DFT results

Within PBEsol, WNbC (P4/nmm) is found to have a volume per atom of 13 A^3/atom. Zn2Co2La4BC (I4/mmm) was studied in MACE-MPA-0 (machine-learned potential), where its volume per atom equals 21 A^3/atom. Within rVV10, CoZnI3Br (P1) is found to have a volume per atom of 35 A^3/atom. When LiYF4 (I41/a) is measured, the volume is 11.93 Å³/atom (diffraction). LiYF4 (P4/mmm) was studied in LDA, where its volume per atom equals 11 A^3/atom. Ta6C3N (R3) was studied in r2SCAN+SOC, where its volume per atom equals 13 A^3/atom. CaO2 (Pna21) (-1% biaxial strain in the (001) plane) was studied in r2SCAN+D3(BJ)-ATM, where its volume per atom equals 12 A^3/atom. Ga3Cu2 (P-3m1) was studied in AM05, where its volume per atom equals 15 A^3/atom. MoWTiTa (P4mm) was studied in HSE06, where its volume per atom equals 16 A^3/atom. Within HSE06, La2MnCoSi6 (Amm2) (-2.25% biaxial strain in the (001) plane) is found to have a volume per atom of 16 A^3/atom. Within PET-OMAD-S+D3(BJ) (machine-learned potential), GaBAs2 (P3m1) is found to have a volume per atom of 17 A^3/atom. Au2CuTa4 (Cmmm) was studied in SOGGA, where its volume per atom equals 16 A^3/atom. Within MACE-MPA-0 (machine-learned potential), YbPt2Si2 (I4/mmm) is found to have a volume per atom of 17 A^3/atom.